Within revTPSS, CsLuZr2O6 [Amm2] (at 1.5 GPa) is found to have a hole effective mass (harmonic mean over directions) of 1.661 mₑ. Within DFT (PBEsol), In2GaAlSb4 [Pm] is found to have a shortest bond length from Sb to its first coordination sphere of 2.645 Å and a longest Sb bond length in the first coordination shell of 2.826 Å. Ge4WZrO8 [P2/m] was studied in DFT (PBE) (remark: doubtful: it includes the strain energy of another functional's geometry), where its E_form equals -1.66 eV/atom. Within DFT (r2SCAN), HfZrN2 [C2] is found to have a cell volume per atom of 11.8 Å³/atom. Within DFT (PBEsol), GaAl2P3 [P3m1] is found to have a hole effective mass (harmonic mean over directions) of 0.285 mₑ. Within PBE0@PBE, smithsonite (zinc carbonate) (under biaxial strain of +1.6% in the (0001) plane) is found to have a theoretical band-gap energy of 6.65 eV. TiNiSi2 [P4/mmm] (under biaxial strain of +0.75% in the (010) plane) was studied in DFT (PBEsol), where its theoretical band-gap energy equals 0.00 eV. In2AsSb [P-4m2] (external pressure of 4.5 GPa) was studied in RPBE (remark: without LO-TO splitting), where its highest optical phonon frequency at Γ equals 209 1/cm. Within PW91, Hg4TeSe2S [P-42m] is found to have a shear modulus (VRH average) of 12.89 GPa, an isotropic Young's modulus in the Voigt–Reuss–Hill (VRH) scheme of 35.38 GPa, an elastic stiffness c12 of 40.57 GPa, an elastic stiffness c33 of 56.15 GPa, an elastic stiffness c44 of 19.53 GPa and an isotropic aggregate V_S of 1.328 km s⁻¹. Within DFT (PBEsol), WMoIrPt [Pmm2] is found to have an average DOS within approximately ±0.2 eV of the Fermi level of 0.505 states/eV per atom, an average electron speed at the Fermi level of 5.288 10⁵ m/s, a polarization-averaged intraband plasma energy of 5.434 eV and an orientation-averaged ρλ product of 9.977 10⁻¹⁶ Ω m². Within PET-OMat-S (machine-learned potential), Ge3Si13 [Pm] ((001)-plane biaxial strain: +1.5%, cell clamped out of plane) is found to have an energy relative to the unstrained structure of 6.005 meV/atom and a mean in-plane stress σ_∥ (positive = tensile) of 2.935 GPa. Within MACE-MPA-0+D3(BJ) (machine-learned potential), Sr2HfSnO6 [P4/mmm] (at 10 GPa) is found to have a cell volume per atom of 13.0 Å³/atom. Within HSE06@PBE, BaSrHf2O6 [P4/mmm] ((001)-plane biaxial strain: +1.5%, cell clamped out of plane) is found to have a theoretical band-gap energy of 5.36 eV. ScYO3 [R-3] was studied in SevenNet-0 (machine-learned potential), where its bulk modulus equals 153 GPa. Within DFT (PBE), Ba2ZrSnO6 [Fm-3m] (-1% biaxial strain in the (001) plane) is found to have a cell volume per atom of 14.7 Å³/atom. Within DFT (PBEsol), Ge3Sn2SiN8 [Pm] is found to have a conduction-band effective mass of 0.23 mₑ. Within DFT (PBEsol), SrTiO3 [Amm2] is found to have a cell volume per atom of 12.0 Å³/atom. In experiments on SrTiO3 (Pm-3m), the volume is 11.85 Å³/atom (diffraction). HfZr3S8 [I-42m] was studied in DFT (PBEsol), where its conduction-band effective mass equals 0.22 mₑ. TaNb3C2N2 [Pmm2] (under biaxial strain of +1.5% in the (001) plane) was studied in BLYP, where its average DOS within approximately ±0.2 eV of the Fermi level equals 0.602 states/eV per atom, its energy relative to the unstrained structure equals 10.10 meV/atom and its mean in-plane stress σ_∥ (positive = tensile) equals 8.866 GPa. A sheet of ReMoS4 (on the lattice of ReMoSe4) was studied in DFT (r2SCAN), where its theoretical band-gap energy equals 0.00 eV. Within DFT (LDA), RuTiV2O8 [Imm2] (at the lattice parameters of HfTiV2O8) is found to have a mean nearest-neighbour (NN) spacing of 1.841 Å and an avg. NN distance at the Ru site (6 neighbors) of 1.991 Å. Within DFT (PBEsol), Li3NbS4 [P-43m] ((001)-plane biaxial strain: +2.25%, cell clamped out of plane) (remark: doubtful) is found to have a conduction-band effective mass of 1.90 mₑ. A sheet of HfSSe (+1.6% uniaxial strain along a shortest lattice vector) was studied in DFT (r2SCAN) (remark: doubtful), where its conduction-band effective mass equals 0.39 mₑ. L12 PdCu3 was studied in DFT (PBEsol), where its density equals 10.12 g/cc, its mean nearest-neighbour (NN) spacing equals 2.583 Å, its a equals 3.653 Å and its avg. NN distance at the Pd site (12 neighbors) equals 2.583 Å. When it is measured, a = 3.662 Å (α', ordered Cu3Au type). Ca3Ag3As2P [P-62c] was studied in DFT (PBEsol), where its cell volume per atom equals 20.2 Å³/atom. Within HSE06@PBE, InGaN2 [R3m] is found to have a theoretical band-gap energy of 1.17 eV. Experimentally, In0.5Ga0.5N (alloy, wurtzite, P63mc) has a band gap of 1.75 eV (film, 295 K, optical absorption). Within SevenNet-l3i5 (machine-learned potential), ZrVC2 [P4/mmm] (remark: without LO-TO splitting) is found to have a highest optical phonon frequency at Γ of 619 1/cm. Al6P5N [P31m] (under biaxial strain of +2.4% in the (0001) plane) was studied in GFN1-xTB (tight binding), where its energy relative to the unstrained structure equals 10.63 meV/atom and its mean in-plane stress σ_∥ (positive = tensile) equals 3.397 GPa. CrZnSe2 [P3m1] was studied in DFT (PBEsol), where its density equals 5.010 g/cc, its mean nearest-neighbour (NN) spacing equals 2.448 Å, its a equals 3.938 Å, its cell length c equals 6.794 Å and its avg. NN distance at the Cr site (4 neighbors) equals 2.478 Å. MoNi3Ge2Si2 [Pm] (on the lattice of CoNi3Ge2Si2) was studied in DFT (PBEsol), where its mean nearest-neighbour (NN) spacing equals 2.300 Å and its avg. NN distance at the Mo site (10 neighbors) equals 2.551 Å. Within PBE+D3(BJ), MgAl2S2Se2 [R-3m] (under biaxial strain of -0.8% in the (0001) plane) (remark: doubtful) is found to have a conduction-band effective mass of 0.43 mₑ. Within DFT (PBE), K6InAuS4 [R-3] is found to have a cell volume per atom of 35.0 Å³/atom.